Simulation summary

PbS5 (P21/m) was studied in optB86b-vdW, where its ρ_calc equals 4.10 g/cc and its E_compound − E_competing phases equals 56 meV atom⁻¹.
beryllium orthosilicate (Be2SiO4) (I-42d) was studied in harmonic phonons in HSE06 (as a correction to r2SCAN's), where its lowest ω_opt(Γ) from HSE06 (< 0 if imaginary) equals 303 cm⁻¹, its ω_max(Γ) (HSE06, no LO-TO splitting) equals 957 cm⁻¹, its phonon ω_min over cell-doubling q (HSE06, < 0 if imaginary) equals 176 cm⁻¹, its frequency of the most unstable phonon mode in HSE06 (negative, or 0 if all modes are stable) equals 0 cm⁻¹, its upper limit of the HSE06 phonon spectrum equals 1107 cm⁻¹ and its average phonon frequency (HSE06) equals 595 cm⁻¹.
Within r2SCAN+rVV10, Cl4Cs6F30OReTa5 (141) (P1) is found to have an E_surf of 0.18 J m⁻².
Measurements on ScVO4 (I41/amd) find an optical gap of 3.49 eV (77 K, lowest band of the luminescence excitation spectrum). zircon-type scandium orthovanadate was studied in DD-RSH-CAM, where its calculated electronic band gap equals 5.45 eV.